First-principles data

| compound | symmetry | case | experimental value | functional | result |
|---|---|---|---|---|---|
| Zr$_2$S | P6$_3$/mmc | - | - | r²SCAN | ρ(300 K) for 8 nm × 8 nm wire from r2SCAN 58.2 μΩ cm |
| BaBeGeO4 | I-4 | - | - | r2SCAN, of the electrons alone, at long wavelengths | n 1.726; refractive index anisotropy (Δn) 0.011 |
| CrOsAs4 | P2/m | - | - | r²SCAN | magnetization M 0.0 μ_B/atom |
| Ba3MgTe2F4 | I-4m2 | - | - | r2SCAN with independent particles and HSE06's gap | independent-particle electronic dielectric constant 4.07; ν$_d$ 15.0; spread of the absorption onset energy E$_{onset}$ between polarisations 0.16 eV; α at λ = 589 nm 0.00 per μm |
| CsCl-type PdLu | - | - | - | r²SCAN | ρ 11.72 g/cm³; formation energy with respect to competing phases 7 meV/atom; crystal binding energy relative to isolated atoms 5.16 eV per atom; N(E$_F$) 0.52 per eV per atom |
| NaCl-type RuH | - | - | - | r²SCAN | magnetization M 0.0 μ_B/atom |
| ZrNaKTe$_3$ | P2$_1$ | - | - | r2SCAN+rVV10 | ρ 4.14 g/cm³; crystal binding energy relative to isolated atoms 3.69 eV per atom |
| K2SiP2 | Ibam | - | - | r2SCAN+rVV10 with independent particles and HSE06's gap | independent-particle electronic dielectric constant 5.44; spread of the absorption onset energy E$_{onset}$ between polarisations 0.33 eV; theoretical maximum solar cell efficiency for a film 500 nm thick 7.7 %; α at λ = 589 nm 0.00 per μm |
| TiZr$_3$Ge$_2$O$_{12}$ | C2 | - | - | r²SCAN | ε$_{elec}$ from r2SCAN 4.88 |
| Be$_4$Na$_{10}$Si$_4$O$_{17}$ | P$\bar{4}$3m | - | - | HSE | computed band gap 5.9 eV |
| NdW6Si2 | I4/mmm, no. 139 | - | - | r²SCAN | E$_f$ 0.0 eV per atom |
| IrRh$_6$Sc | Fm$\bar{3}$m | wavelength: 633, thickness: 10 | - | PBEsol, for the best-conducting or the mean polarisation | lowest plasmon excitation energy (polarization-averaged or polarized along the best-conducting direction) 9.42 eV |
| Bi$_2$O$_2$Se | I4/mmm | - | formation enthalpy -437.7 kJ/mol (298 K, temperature dependence of measured decomposition pressure) | HSE | E$_f$ -0.9 eV per atom |
| A15 GaMo$_3$ | - | - | superconducting temperature 0.76 K (A15, highest reported, composition may deviate from 3:1) | anisotropic Eliashberg theory in PBEsol | superconducting transition temperature from anisotropic Eliashberg theory 0.6 K |
| Al$_3$Li | I4/mmm | - | - | r²SCAN | flat-surface solar absorptance 20 %; plasmonic FOM (−Re ε/Im ε) at 300 nm 2.91; optical reflectance for 300 nm light 84 %; light transmittance τ$_v$ of a layer of thickness 10 nm under daylight illumination 9 %; reflectance difference between polarizations at 300 nm 0 points |
| VAg$_3$S$_4$ | P$\bar{4}$3m | - | - | at 0 K, r2SCAN | maximum r$_{ij}$^S 0.33 pm/V; maximum clamped electro-optic figure of merit n³r 4.0 pm/V; maximum ratio of clamped n³r to the dielectric constant in the field direction 0.69 pm/V |
| SrC$_4$O$_4$ | P4/m | - | - | HSE06, on the structure from r2SCAN | electronic contribution to the relative permittivity at the HSE06 level 2.94 |
| Li$_2$WO$_4$·H$_2$O | P1 | - | - | GGA-PBEsol | ρ 3.81 g/cm³ |
| InSrAsO | R3m | - | - | r²SCAN | magnetization M 0.0 μ_B/atom |
| GaZn$_2$Cu$_2$Li | P$\bar{3}$m1 | - | - | PBEsol, quasi-harmonic to first order | direction-averaged linear CTE at 300 K from PBEsol 21.9 10⁻⁶/K; average Grüneisen parameter at 300 K (PBEsol) 2.15; PBEsol thermal pressure coefficient at 300 K 6.50 MPa/K |
| Cs8Ta7SbF48 | R-3 | - | - | r²SCAN | ρ 4.55 g/cm³; formation energy with respect to competing phases 26 meV/atom; crystal binding energy relative to isolated atoms 5.07 eV per atom |
| LiCuO | I4/mmm | - | - | r2SCAN with independent particles and HSE06's gap | spread of the absorption onset energy E$_{onset}$ between polarisations 0.28 eV |
| Tl2P2S6 | Immm | - | - | optB86b-vdW | E$_f$ -0.4 eV per atom |
| ZrBiSrKO$_6$ | F$\bar{4}$3m | - | - | HSE | magnetization M 0.0 μ_B/atom |
| Ba2NdGaO5 | P21 | - | - | r²SCAN | static dielectric constant κ 22 |
| H3AsO3 | R3 | - | - | BSE on r2SCAN | X-ray linear dichroism (XLD) at the oxygen K edge 2.8 Mb; E$_{CBM}$ − E$_{peak}$ for the first O K-edge XANES peak (BSE) 3.2 eV |
| GeSi3O8 | C2 | - | - | r²SCAN | magnetization M 0.0 μ_B/atom |
| AuTh$_2$ | I4/mcm | - | - | phonons alone in PBEsol, at 300 K | electron λ$_{mfp}$(300 K) 2.7 nm |
| Zn$_2$CaAsP | P2/m | - | - | r²SCAN | hole effective mass in the heaviest direction 0.64 mₑ; energy separation between the highest and second-highest valence bands at the VBM k-point 0.02 eV; minimum energy separation to the next conduction band for states near the CBM 0.09 eV; minimum VB1–VB2 splitting over states near the VBM 0.00 eV; larger of the average electron and hole effective masses 0.37 mₑ |
| MgSiP$_2$O$_8$ | C2/m | - | - | r²SCAN | ρ 3.36 g/cm³; crystal binding energy relative to isolated atoms 5.62 eV per atom |
| SnInBr$_3$ | R3c | - | - | HSE | computed band gap 3.2 eV |
| matlockite-type BaHCl | - | - | - | r2SCAN+rVV10 | maximum zone-center phonon frequency without the nonanalytic correction 910 cm^-1; frequency of the most intense Raman mode in the 120–400 cm⁻¹ range 161 cm^-1; Raman efficiency of the most intense line between 120 and 400 cm⁻¹ 45.1 10⁻⁹ per cm and steradian; total Raman dS/dΩ (non-LO modes, 120–400 cm⁻¹) 73.7 10⁻⁹ per cm and steradian; Raman area ratio A$_{peak}$/A$_{total}$ (strongest peak within 120–400 cm⁻¹ over full spectrum) 10 % |